At the LDA level, Ta4C3P (Pm-3m) (remark: doubtful: the cell and its end members may not have kept one structure) shows a ΔE<sub>mix</sub> vs. Fm-3m TaC and Fm-3m TaP of 295.4 meV per atom.
According to GGA-PBE, Al-site Sn in tetragonal AlCuPt<sub>2</sub> (P4/mmm) (Sn doping level: 25%) has a density of electronic states g(E) within roughly 0.4 eV on either side of the Fermi level of 0.239 states/eV per atom.
At the r²SCAN level, orthorhombic Sn<sub>4</sub>La (Cmcm) shows a density of electronic states g(E) within roughly 0.4 eV on either side of the Fermi level of 0.492 states/eV per atom.
According to PBE0, rutile TiO<sub>2</sub> (P4<sub>2</sub>/mnm) has a computed maximum gap around the Fermi energy of 4.114 eV and a computed E<sub>LUMO</sub> − E<sub>HOMO</sub> of 4.114 eV. Experiment gives TiO2 (P42/mnm) a band gap of 3.0 eV (rutile, bulk).
According to r²SCAN, the monoclinic ordered CoGe<sub>0.5</sub>Si<sub>0.5</sub>(001) surface (P2<sub>1</sub>) (9.1 Å thin film) has an electron work function of 4.6 eV.
At the PET-OMat-S (machine-learned potential) level, Si-site Ga in Zn<sub>2</sub>SiO<sub>4</sub> phase II (sublattice concentration 1/4) shows a ΔE<sub>sub</sub> of 4.8 eV.
According to GGA-PBEsol, a neutral N vacancy defect (site 1 of 4) in monoclinic ordered In<sub>0.25</sub>Al<sub>0.75</sub>N (Cm) (32-atom host supercell, chemical potentials taken from the elemental phases) has a formation energy of 2.9 eV.
According to GGA-PBEsol, CsCl-type ScAg has a density of electronic states g(E) within roughly 0.2 eV on either side of the Fermi level of 0.843 states/eV per atom and an average Fermi velocity of 4.371 10⁵ m/s.
According to HSE, rhombohedral VF<sub>3</sub> (R-3c) has a largest on-site spin moment of 1.871 μB.
At the LDA level, a neutral Hf vacancy in ScHfSi (P63/mmc) (36-atom cell) shows a density of electronic states g(E) within roughly 0.4 eV on either side of the Fermi level of 0.860 states/eV per atom.
According to LDA, a neutral Ga vacancy defect (site 3 of 3) in monoclinic ordered In<sub>0.5</sub>Ga<sub>0.375</sub>Al<sub>0.125</sub>N (Cm) (cell size N<sub>atoms</sub> = 32) (remark: doubtful: the moment doesn't fit the electron count, so bands are partly filled on this k-mesh) has a computed E<sub>LUMO</sub> − E<sub>HOMO</sub> of 0.000 eV.
At the GGA-PBEsol level, the (100) surface of ZrPtSi2 (Pmn21) (8.1 Å film) shows a density of electronic states g(E) within roughly 0.2 eV on either side of the Fermi level of 0.367 states/eV per atom.
According to GGA-PBEsol, trigonal Te has a V/N of 32 A^3/atom. In the lab, Te (P3121) shows a volume of 33.77 Å³/atom (diffraction).
According to GGA-PBEsol, HfZr3Nb2N6 (P-6m2) has a density of electronic states g(E) within roughly 0.4 eV on either side of the Fermi level of 0.345 states/eV per atom.
According to MACE-MPA-0 (machine-learned potential), the tetragonal ordered Mg<sub>0.75</sub>Zn<sub>0.25</sub>O(110) surface (P4/mmm) (6.4 Å thin film) has a surface formation energy of 0.7 J m⁻².
At the PET-MAD-S 1.6 (machine-learned potential) level, a neutral C vacancy defect (site 3 of 3) in rhombohedral Ti<sub>8</sub>C<sub>5</sub> (R-3m) (supercell size: 26 atoms, chemical potential limit: Ti-rich) shows a formation energy of -0.2 eV.
According to PET-OMat-S (machine-learned potential), CoCu4 (C2/m) has a formation enthalpy of 0.1 eV atom⁻¹.
According to LDA, neutral Al on the Sc site in C15 Al<sub>2</sub>Sc (supercell size: 24 atoms, chemical potential limit: Sc-rich) (remark: doubtful: it includes the strain energy of another functional's geometry) has a formation energy of 2.5 eV.
At the GGA-PBE level, monoclinic ordered Sc<sub>0.25</sub>In<sub>0.25</sub>Ga<sub>0.5</sub>N (Pm) shows a cell length a of 5.373 Å, a lattice constant b of 3.370 Å, a lattice parameter c of 5.934 Å, a ρ of 5.490 g/cc, a mean NN distance of 2.009 Å and a conventional unit cell angle β of 90.10 °.
According to PET-OMat-S (machine-learned potential), monoclinic NiFe<sub>4</sub> (C2/m) has a Voigt–Reuss–Hill shear modulus of 69.57 GPa and a VRH-averaged elastic modulus E of 181.7 GPa.
According to GGA-PBE, PtCoO2 (R-3m) (remark: doubtful) has a density of electronic states g(E) within roughly 0.4 eV on either side of the Fermi level of 0.254 states/eV per atom.
According to optB86b-vdW, a neutral Si vacancy defect (next to 4 Si) in rhombohedral CSi<sub>3</sub> (R3m) (supercell size: 28 atoms, chemical potential limit: Si-rich) (remark: doubtful: it includes the strain energy of another functional's geometry) has a formation energy of -1.8 eV.
At the GGA-PBEsol level, the (10-10) surface of Sc2InN3 (P-3m1) (11.2 Å film) shows a mean NN distance of 2.118 Å, a distance between the top and bottom atomic planes of the slab of 10.06 Å and a shortest nearest-neighbor distance of 1.986 Å.
According to GGA-PBEsol, the orthorhombic Sb<sub>2</sub>O<sub>3</sub>(001) surface (Pccn) (5.4 Å thin film) has a mean NN distance of 1.991 Å, a distance between the top and bottom atomic planes of the slab of 4.749 Å and a shortest nearest-neighbor distance of 1.981 Å.
According to r2SCAN+SOC, the (11-20) surface of NbAlMo (P3m1) (11.3 Å film) (remark: doubtful: it includes the strain energy of another functional's geometry) has a surface formation energy of 2.3 J m⁻².
At the GGA-PBEsol level, the orthorhombic In<sub>2</sub>PtSr(001) surface (Cmcm) (12.0 Å thin film) (remark: doubtful) shows a density of electronic states g(E) within roughly 0.2 eV on either side of the Fermi level of 0.554 states/eV per atom.
According to GGA-PBE, tetragonal RhLaGe<sub>3</sub> (I4mm) has a formation enthalpy of -0.8 eV atom⁻¹.
At the r²SCAN level, the hexagonal Ni<sub>2</sub>AsBi(11-20) surface (P-6m2) (3.8 Å thin film) shows a mean NN distance of 2.363 Å, a distance between the top and bottom atomic planes of the slab of 2.826 Å and a shortest nearest-neighbor distance of 2.292 Å.
According to GGA-PBE, the zinc-blende GaP(110) surface (F-43m) (11.5 Å thin film) has a surface formation energy of 0.7 J m⁻². Experimentally, it has a surface energy of 1.5 J/m² (single crystal, (110) face, indentation bend fracture).
According to PBE+D3(BJ), a two-dimensional crystal of rhombohedral ZnPbSe<sub>2</sub> (R3m) (4 layers thick) has a computed band gap of 0.7 eV.
At the GGA-PBE level, C49 TiSi<sub>2</sub> (remark: doubtful: it includes the strain energy of another functional's geometry) shows a formation enthalpy of -0.6 eV atom⁻¹. Experimentally, TiSi2 (orthorhombic, Fddd) has a formation enthalpy of -42.9 kcal/mol.
According to PBE+D3(BJ), monoclinic Sn<sub>2</sub>TiSSe<sub>5</sub> (Cm) has a V/N of 24 A^3/atom.